Calculated properties

mBEEF gives beta-cristobalite SiO2 (I-42d, no. 122) (-1% [110] uniaxial strain) an average volume per atom of 15.1 Å³/atom. In experiments on unstrained SiO2 (P3221), the volume is 12.56 Å³/atom (diffraction).

rigid-ion Morse (force field) predicts that Zn6SnO8 (Fm-3m, no. 225) has a longitudinal acoustic velocity (polycrystalline average) of 6.022 km/s, a polycrystalline shear wave velocity of 3.420 km/s and a Debye temperature from elastic constants of 522.4 K.

DFT-LDA gives CsTlZrBr6 (R3, no. 146) a hole effective mass mh* harmonically averaged over directions of 1.344 m_e and a maximum phonon frequency at Γ (simulation cell) of 232.6 cm^-1.

HSE gives Hf2TaIrO8 (Cmm2, no. 35) a computed smallest valence-to-conduction band gap at the same k-point of 2.493 eV.

PBEsol on HSE06 bands+SOC gives ZnSiN2 (R3m, no. 160) (strained +2.25% in shear between [1-100] and [0001]) a direction-averaged μe at 300 K of 757.9 cm2/V·s and a μh (300 K, directional average) of 47.66 cm2/V·s.

r²SCAN predicts that SrCuGe3 (I4mm, no. 107) (at the lattice parameters of SrPtGe3) has a mean NN distance of 2.668 angstrom and an avg. NN distance at the Cu site (5 neighbors) of 2.505 angstrom.

GGA-PBEsol gives Cu2MnGeSe4 (I-42m, no. 121) a K0 of 67 GPa.

rVV10 gives PN2F5 (P1) (at 1.5 GPa) a density ρ of 2.282 g/cm3, a mean NN distance of 1.460 angstrom, a minimum first-shell coordination distance d_min of F of 1.565 angstrom and a distance from fluorine to the furthest atom in its first coordination sphere of 1.608 angstrom.

PET-OMat-S (machine-learned potential) predicts that CdGa2S4 (P-42m, no. 111) has an average volume per atom of 23.4 Å³/atom. In experiments on CdGa2S4 (I-4), the volume is 22.37 Å³/atom (diffraction).

GGA-PBEsol gives In5N3P2 (R3m, no. 160) a N(E) within ~0.2 eV of EF of 0.071 states/eV per atom.

GGA-PBEsol gives K2Li2MgZnTe4 (Cm, no. 8) a K0 of 24 GPa.

r2SCAN-L gives BaLu2O3 (P-3m1) a N(E) within ~0.2 eV of EF of 0.320 states/eV per atom.

r²SCAN gives CaPtGeSi2 (I4mm) (remark: without LO-TO splitting) a highest Γ-point phonon frequency of 342 cm^-1.

MACE-MPA-0 (machine-learned potential) gives Sc2Te (P63mc, no. 186) an E_form of -0.60 eV per atom.

GGA-PBEsol gives Al4N3P (Cm, no. 8) (strained +2.25% in shear between [010] and [100]) a computed smallest valence-to-conduction band gap at the same k-point of 0.325 eV.

PET-MAD-S 1.6+D3(BJ) (machine-learned potential) predicts that SiF4 (I-43m, no. 217) (external pressure of 2 GPa) (remark: without LO-TO splitting) has a highest Γ-point phonon frequency of 966 cm^-1.

LDA+U gives Sc2PSb (P4/mmm) a computed E_gap of 0.00 eV.

DFT-LDA gives trigonal BaSi2 (P-3m1) (-2.25% biaxial strain in the (11-20) plane) a N(E) within ~0.2 eV of EF of 0.354 states/eV per atom, an average Fermi velocity of 5.829 10⁵ m/s and a direction-averaged Drude plasma frequency of 4.050 eV.

GGA-PBEsol gives zircon-type LuVO4 (I41/amd) (+1.2% uniaxial strain along [001]) (remark: without LO-TO splitting) a highest Γ-point phonon frequency of 903 cm^-1. Experiment gives unstrained LuVO4 (I41/amd) a highest zone-centre phonon of 901 cm⁻¹ (Raman).

EV93 predicts that P2Te2SeS (P-1, no. 2) has a hole effective mass mh* harmonically averaged over directions of 0.259 m_e.

HSE gives ordered CdS0.8Se0.2 (R3m, no. 160) (external pressure of 8 GPa) a relative volume change of -10.36 %.

HSE06+D3(BJ) gives As2OSeS (P1, no. 1) (-0.8% isotropic strain within the (010) plane) (remark: without LO-TO splitting) a highest Γ-point phonon frequency of 758 cm^-1.

GGA-PBEsol gives Hf2ZnN (R-3m, no. 166) (-1.2% isotropic strain within the (0001) plane) (remark: doubtful) an average Fermi velocity of 4.262 10⁵ m/s.

DFT-LDA predicts that TiAgZn2 (Fm-3m, no. 225) has an average volume per atom of 14.2 Å³/atom.